Comparing methods with experiment: volume

C10H5FO3 (P-1)
- expt.: 10.53 Å³/atom (293 K, diffraction)
- calculated, r2SCAN+rVV10: 9.67 Å³/atom

Sr8Fe3N8 (C2/m)
- expt.: 18.96 Å³/atom (295 K, diffraction)
- calculated, PBE: 19.02 Å³/atom
- calculated, r²SCAN: 18.8 Å³/atom

C10H9IO2S (P-1)
- expt.: 11.92 Å³/atom (298 K, diffraction)
- calculated, r2SCAN+rVV10: 11.14 Å³/atom

NaBaAlS3 (Pnma)
- expt.: 24.80 Å³/atom (296 K, diffraction)
- calculated, r²SCAN: 25.08 Å³/atom

C6H8Cl4N4Pd (P21/c)
- expt.: 12.05 Å³/atom (293 K, diffraction)
- calculated, r2SCAN+rVV10: 11.83 Å³/atom

KLiN2H4S2O6 (P21)
- expt.: 11.78 Å³/atom (diffraction)
- calculated, r²SCAN: 11.68 Å³/atom

CaB3O4(OH)3 (P21/c)
- expt.: 8.75 Å³/atom (diffraction)
- calculated, r2SCAN0: 8.56 Å³/atom
- calculated, r²SCAN: 8.66 Å³/atom

Au2P3 (C2/m)
- expt.: 18.77 Å³/atom (diffraction)
- calculated, r2SCAN+rVV10: 18.93 Å³/atom
- calculated, PBEsol: 18.75 Å³/atom
- calculated, PBE: 19.52 Å³/atom
- calculated, r²SCAN: 19.21 Å³/atom
- calculated, vdW-DF-cx: 18.91 Å³/atom

LiNbO3-type LiTaO3
- expt.: 10.56 Å³/atom (diffraction)
- calculated, HSE06: 10.51 Å³/atom
- calculated, PBE: 10.84 Å³/atom
- calculated, vdW-DF-cx: 10.64 Å³/atom
- calculated, r²SCAN: 10.51 Å³/atom
- calculated, WC: 10.55 Å³/atom

C9H3N3 (C2/c)
- expt.: 13.50 Å³/atom (153 K, diffraction)
- calculated, r2SCAN+rVV10: 12.74 Å³/atom

C6H6O8N4F4 (P21/c)
- expt.: 10.50 Å³/atom (293 K, diffraction)
- calculated, r2SCAN+rVV10: 9.77 Å³/atom

C6H15Cl3CuN2O (Pna21)
- expt.: 9.76 Å³/atom (93 K, diffraction)
- calculated, r2SCAN+D3(BJ): 9.499 Å³/atom
- calculated, CHGNet 0.3.0+D3(BJ) (machine-learned potential): 9.14 Å³/atom
- calculated, rVV10: 9.63 Å³/atom